Computed values

## Ga5N2As3 (R3m, No. 160)
r²SCAN results
lowest optical phonon at the zone centre (negative if imaginary): 48.77 cm⁻¹

## RbKSe (P4/nmm, No. 129)
PET-OMat-S (machine-learned potential) results
bulk modulus: 14 GPa

## BiGaF6 (R-3, No. 148)
HSE06 results
energy of formation: -2.62 eV per atom

## α-silver aluminum oxide, at 1.5 GPa
HSE12 results
volume: 10.9 Å³ per atom
experimental value: AgAlO2 (P63/mmc) at ambient pressure: volume = 11.09 Å³/atom (diffraction)

## ordered Mg0.25Hg0.25Cd0.5Te (Cm, No. 8)
PET-OMat-S (machine-learned potential) results
volume: 36.0 Å³ per atom

## Ti2Co (I4/mcm, No. 140)
PBEsol results
remark: without LO-TO splitting
top optical phonon: 296 cm⁻¹

## Ba2AuSi (R3m, No. 160)
OFR2 results
volume: 38.0 Å³ per atom

## MnZnSn2O6 (R3, No. 146)
MACE-MPA-0 (machine-learned potential) results
elastic constant C44: 25.48 GPa
Poisson's ratio (Hill average): 0.370
longitudinal speed of sound in a polycrystal: 5.714 km/s
transverse speed of sound in a polycrystal: 2.599 km/s
elastic Debye temperature: 378.3 K

## K3Sc3Se2STe3 (Cm, No. 8), +1.6% uniaxial strain along [100], other dimensions held
r²SCAN results
remark: without LO-TO splitting
top optical phonon: 268 cm⁻¹

## Mg2CdHg4S7 (R3m, No. 160), +0.5% biaxial strain in the (0001) plane
AM05 results
volume: 25.2 Å³ per atom

## SnZn4Se5 (Imm2, No. 44), +0.5% biaxial strain in the (001) plane
r²SCAN results
longest distance from Zn to its first shell of neighbours: 2.601 Å
strain normal to the (001) plane: -0.729 %

## ordered Sr0.75Ca0.25Se2 (P2, No. 3)
PBEsol results
lowest optical phonon at the zone centre (negative if imaginary): 49.50 cm⁻¹

## PtCu2Sn2 (P-6m2, No. 187)
MS2 results
remark: doubtful: it includes the strain energy of another functional's geometry
energy of formation: -0.15 eV per atom

## ordered InP0.8Sb0.2 (I-4, No. 82)
r²SCAN results
lowest optical phonon at the zone centre (negative if imaginary): 64.06 cm⁻¹
mean lattice thermal conductivity at 300 K: 19.60 W/(m K)
lattice thermal conductivity across the c axis at 300 K: 20.07 W/(m K)
lattice thermal conductivity along the c axis at 300 K: 18.68 W/(m K)
mean lattice thermal conductivity at 300 K with a single isotope of each element: 19.73 W/(m K)

## YScCu2Si2 (Imm2)
r²SCAN results
volume: 17.3 Å³ per atom

## CsMgSb (P4/nmm, No. 129)
PBEsol results
elastic constant C13: 11.85 GPa
elastic constant C33: 27.43 GPa
elastic constant C44: 8.19 GPa
Poisson's ratio (Hill average): 0.238
longitudinal speed of sound in a polycrystal: 2.894 km/s
transverse speed of sound in a polycrystal: 1.696 km/s

## WPd2Ag (P4/mmm)
optB88-vdW results
volume: 16.0 Å³ per atom

## Cs2ThBr5I (I4mm), -0.8% uniaxial strain along [100]
vdW-DF-cx results
calculated smallest direct gap: 3.719 eV

## NbIr (P4/mmm, No. 123)
LDA results
density of states within about 0.2 eV of the Fermi level: 0.786 states/eV per atom
mean Fermi velocity: 6.398 10⁵ m/s

## ordered Ti0.5Zr0.5S0.5Se1.5 (P1, No. 1)
LDA results
density of states within about 0.4 eV of the Fermi level: 0.260 states/eV per atom

## K2NaCaF6 (Fm-3m), at 6 GPa
optB88-vdW results
remark: without LO-TO splitting
top optical phonon: 535 cm⁻¹

## Zr2Co2NiPd (C2/m, No. 12)
optB86b-vdW results
density of states within about 0.2 eV of the Fermi level: 1.173 states/eV per atom

## Al4CO4 (aluminum tetraoxycarbide) (Cmc21, No. 36), +1% biaxial strain in the (001) plane, other dimensions held
HISS results
calculated band gap: 5.79 eV

## Mn3FeNi2 (P4/mmm, No. 123), +3% biaxial strain in the (110) plane
r²SCAN results
lowest optical phonon at the zone centre (negative if imaginary): 133.7 cm⁻¹